Simulation summary

Q: What does PBEsol give for Cu2Ni8Fe (C2/m)?
A: The magnetization M is 0.63 μB per atom.

Task: estimate the r²SCAN result for FeCoPt5 (R3m).
Answer: magnetization M 0.97 μB per atom

Task: estimate the LDA result for Hf2CrMn (Fm-3m).
Answer: magnetization M 0.53 μB per atom

Task: estimate the PBEsol result for Nb2MnAu9 (P4/mmm) (remark: doubtful).
Answer: magnetization M 0.63 μB per atom

Task: estimate the PBEsol result for PdCo3 (Imm2).
Answer: magnetization M 1.37 μB per atom

Task: estimate the LDA result for Al4CoFe3 (P4/mmm) (external pressure of 8 GPa).
Answer: magnetization M 0.22 μB per atom

Q: What does optB88-vdW give for NiBa2P2 (I4/mmm)?
A: The magnetization M is 0.25 μB per atom.

Q: What does LDA give for AgNiIr2Co2 (Amm2) (magnetic ordering: 120° spiral)?
A: The magnetization M is 0.00 μB per atom.

Task: estimate the WC result for Mn2Co3Sn (P-3m1).
Answer: magnetization M 1.51 μB per atom

Task: estimate the PBEsol result for AlCoFe (P63/mmc).
Answer: magnetization M 1.02 μB per atom

Task: estimate the WC result for Au2MnCa (Fm-3m).
Answer: magnetization M 1.08 μB per atom

Task: estimate the PBEsol result for SnMn2ZnO6 (R3) (magnetic moments reversed on every other (0001) plane).
Answer: magnetization M 0.20 μB per atom

Task: estimate the HSE12 result for NiLi2Br5 (Cm) (+1.6% (010) biaxial strain, out-of-plane dimension fixed).
Answer: magnetization M 0.00 μB per atom

Q: What does LDA give for Sc3CoPt2 (P4/mmm)?
A: The magnetization M is 0.02 μB per atom.

Task: estimate the r²SCAN result for Al3GaMn (Imma).
Answer: magnetization M 0.29 μB per atom

Q: What does BEEF-vdW give for In2AgNi2Co3 (R3m) (in the unit cell of Pd3Ni2AgIn2)?
A: The magnetization M is 0.70 μB per atom.

Q: What does AM05 give for CoRu7 (R-3m)?
A: The magnetization M is 0.20 μB per atom.

Task: estimate the PBEsol result for Mn2Au7 (P-31m) (remark: not the ground state).
Answer: magnetization M 0.91 μB per atom

Q: What does MS-PBEl give for Mn2Y2CSi2 (C2/m) (FM ordering)?
A: The magnetization M is 0.31 μB per atom.

Q: What does HSE06 give for NiAg9Ta2 (P4/mmm) (remark: doubtful)?
A: The magnetization M is 0.41 μB per atom.

Q: What does r²SCAN give for Ir2PuSi2 (P4/nmm) (remark: not the ground state)?
A: The magnetization M is 1.03 μB per atom.

Task: estimate the r²SCAN result for FeAlO4 (P21/c) (on the lattice of RuAlO4).
Answer: magnetization M 0.51 μB per atom

Q: What does rev-vdW-DF2 give for MnS2 (manganese disulphide) (P-3m1) (+3.6% (0001) biaxial strain, out-of-plane dimension fixed)?
A: The magnetization M is 0.97 μB per atom.

Q: What does r²SCAN give for L10 NiFe (P4/mmm) (+0.75% uniaxial strain along [110])?
A: The magnetization M is 1.76 μB per atom.
When unstrained Fe0.5Ni0.5 (alloy, Fm-3m) is measured, the saturation moment per atom is 1.65 μB (magnetisation).

Q: What does PBEsol give for FeTl12 (Im-3)?
A: The magnetization M is 0.21 μB per atom.

Q: What does r2SCAN+SOC give for AlMnRuZr (F-43m)?
A: The magnetization M is 0.91 μB per atom.

Task: estimate the PBEsol result for PtCo2 (Cmcm) (FM configuration).
Answer: magnetization M 1.26 μB per atom

Q: What does PBEsol+SOC give for Heusler AlCo2Nb (Fm-3m) (remark: doubtful: the smearing may have much effect on the result)?
A: The magnetization M is 0.50 μB per atom.
In experiments on it, the saturation moment per atom is 0.338 μB (L2_1).

Task: estimate the PBEsol result for Ni2FeCa4C5 (C2/m) (biaxial ε∥ = -1.5%, (001) plane) (remark: not the ground state).
Answer: magnetization M 0.11 μB per atom

Task: estimate the r²SCAN result for ReLi3H6 (Fm-3m).
Answer: magnetization M 0.20 μB per atom

Q: What does r²SCAN give for Mn7Co (I4/mmm)?
A: The magnetization M is 0.20 μB per atom.

Task: estimate the r²SCAN result for NiPt6Co2Fe3 (Amm2) (external pressure of 1.5 GPa).
Answer: magnetization M 1.39 μB per atom